Computed values

[DFT-PBEsol] TaV6 in I4/mmm: cell volume per atom = 13.7 Å³/atom
[DFT-PBEsol] cubic CuVO3 in Im-3, ε_biax = +1.6% in the (111) plane: cell volume per atom = 9.5 Å³/atom
[DFT-PBEsol] rhombohedral Na5InF8 in R-3m, relaxed from R-3m: cell volume per atom = 15.0 Å³/atom
[DFT-PBEsol] monoclinic Ag2CO3: cell volume per atom = 12.3 Å³/atom; vs experiment: volume = 12.57 Å³/atom (diffraction)